Computed values

## Ga2Te5 (C2/m)
r2SCAN+rVV10 results
theoretical min. direct gap: 0.88 eV
theoretical Eg^SOC: 0.52 eV
measured: Ga2Te5 (I4/m): smallest direct gap = 1.36 eV (film, optical absorption corrected for scattering)

## Ag2 S1 Se3 Si1 Sr1 (No. 1)
r2SCAN+rVV10 results
theoretical min. direct gap: 1.02 eV

## B20 RuGe (No. 198)
r²SCAN results
theoretical min. direct gap: 0.29 eV
measured: band gap = 0.15 eV (B20 cubic, ceramic, electrical resistivity)

## Cl12 Ni1 Sc7 (No. 148)
r²SCAN results
theoretical min. direct gap: 0.34 eV

## O4 P1 Ru1 (No. 63)
r²SCAN results
theoretical min. direct gap: 0.71 eV

## Ag2 S3 Se1 Y2 (No. 8)
r²SCAN results
theoretical min. direct gap: 1.48 eV

## Ge3TeSe2 (P3m1)
r2SCAN+rVV10 results
theoretical min. direct gap: 0.63 eV
theoretical Eg^SOC: 0.41 eV

## O4 V1 Zr1 (No. 12)
r2SCAN+U results
theoretical min. direct gap: 1.54 eV

## Al1 Cr4 Ni1 S8 (No. 216)
r²SCAN results
theoretical min. direct gap: 0.87 eV

## antifluorite Li₂S
r²SCAN results
theoretical min. direct gap: 4.96 eV

## Mg2 N3 V1 (No. 36)
r²SCAN results
theoretical min. direct gap: 2.52 eV

## Ag5 Au1 F4 (No. 8)
r²SCAN results
theoretical min. direct gap: 1.21 eV
theoretical Eg^SOC: 1.05 eV

## Ba3HfF10 (Cmcm)
r²SCAN results
theoretical min. direct gap: 7.43 eV
theoretical Eg^SOC: 7.40 eV

## Ba1 Ni1 O6 Ru1 (No. 5)
r2SCAN+U results
theoretical min. direct gap: 0.41 eV

## C1 La2 N2 O4 Si1 (No. 14)
r²SCAN results
theoretical min. direct gap: 4.31 eV

## Ca2 O6 Ta1 V1 (No. 14)
r2SCAN+U results
theoretical min. direct gap: 1.35 eV
theoretical Eg^SOC: 1.26 eV

## Nd3 O7 Os1 (No. 63)
r²SCAN results
remark: 4f levels left out
theoretical min. direct gap: 1.27 eV
theoretical Eg^SOC: 0.92 eV

## LiCo2O4 (C2/c)
r2SCAN+U results
theoretical min. direct gap: 1.52 eV

## O3 Sc1 Y1 (No. 148)
r²SCAN results
theoretical min. direct gap: 5.12 eV

## Br2 Cl2 Cu1 Rb2 (No. 64)
r2SCAN+rVV10 results
theoretical min. direct gap: 0.82 eV
measured: optical gap = 1.88 eV (powder, called the band gap by the source)

## F2 Hf1 O6 P2 (No. 164)
r2SCAN+rVV10 results
theoretical min. direct gap: 5.47 eV
theoretical Eg^SOC: 5.44 eV

## Dy1 Te2 Tl1 (No. 166)
r2SCAN+rVV10 results
remark: 4f levels left out
theoretical min. direct gap: 1.60 eV
theoretical Eg^SOC: 0.61 eV
theoretical lowest direct bandgap including spin-orbit interaction: 1.40 eV

## Y3MnAlS7 (P63)
r²SCAN results
theoretical min. direct gap: 1.93 eV

## F4 Fe1 Zn1 (No. 65)
r2SCAN+U results
theoretical min. direct gap: 2.47 eV

## ZrV2O7 (Pa-3)
r²SCAN results
theoretical min. direct gap: 3.01 eV
measured: optical gap = 2.05 eV (ceramic, 298 K, UV-vis absorption)

## Al1 F7 Mg1 Na2 (No. 74)
r²SCAN results
theoretical min. direct gap: 7.90 eV

## Ag3 Ge5 P6 (No. 217)
r²SCAN results
theoretical min. direct gap: 0.73 eV
measured: band gap = 0.76 eV (single crystal, p-type)

## RbZnBe3F9 (P-6c2)
r²SCAN results
theoretical min. direct gap: 7.05 eV

## CeScO3 (Pnma)
r2SCAN+U results
theoretical min. direct gap: 1.90 eV
measured: band gap = 2.91 eV

## NaNiZr2F11 (C2/m)
r2SCAN+U results
theoretical min. direct gap: 5.48 eV

## In2Se3 (Cc)
r2SCAN+rVV10 results
theoretical min. direct gap: 1.01 eV
measured: In2Se3 (phase not stated): smallest direct gap = 1.42 eV (direct)

## hexagonal Gd2O2S (P-3m1)
r²SCAN results
theoretical min. direct gap: 3.33 eV
measured: optical gap = 4.6 eV (roughly, at an unstated temperature)